First-principles data

DFT (LDA) gives RbKZnO$_2$ (I4mm) a volume of 20 Å³/atom.
rVV10 gives Ta$_2$Se (P4/nmm) a volume of 20 Å³/atom. When Ta2Se (P4/nmm) is measured, the volume is 18.67 Å³/atom (diffraction).
MACE-MPA-0 (machine-learned potential) gives ordered NaSe$_{0.75}$S$_{0.25}$ (P3m1) a volume of 26 Å³/atom.
BEEF-vdW gives La3AuN3 (P4/mmm) a volume of 19 Å³/atom.
HISS gives BaMgAu$_2$Sn (I-4m2) a volume of 26 Å³/atom.
DFT-r2SCAN predicts that TiPtZn (Cmcm) has a volume of 15 Å³/atom.
r2SCAN+rVV10 gives Ca$_2$ZnAuN (P4/mmm) a volume of 19 Å³/atom.
CHGNet 0.3.0+D3(BJ) (machine-learned potential) gives CaNiF$_6$ (R-3) a volume of 13 Å³/atom.
rVV10 predicts that KAgO (P4/nmm) has a volume of 18 Å³/atom. Measurements on KAgO (I-4m2) find a volume of 22.20 Å³/atom (diffraction).
DFT (LDA) predicts that AgAl (P4$_2$/mmc) has a volume of 16 Å³/atom. In experiments on AgAl (R-3m), the volume is 17.18 Å³/atom (diffraction).
DFT-PBEsol predicts that NaCl-type cadmium selenide has a volume of 22 Å³/atom. When CdSe (P63mc) is measured, the volume is 28.05 Å³/atom (diffraction).
DFT-r2SCAN gives Sr$_2$MnO$_2$Cl$_2$ (I4/mmm) (uniaxial strain ∥ [001]: +1.6%) a volume of 19 Å³/atom.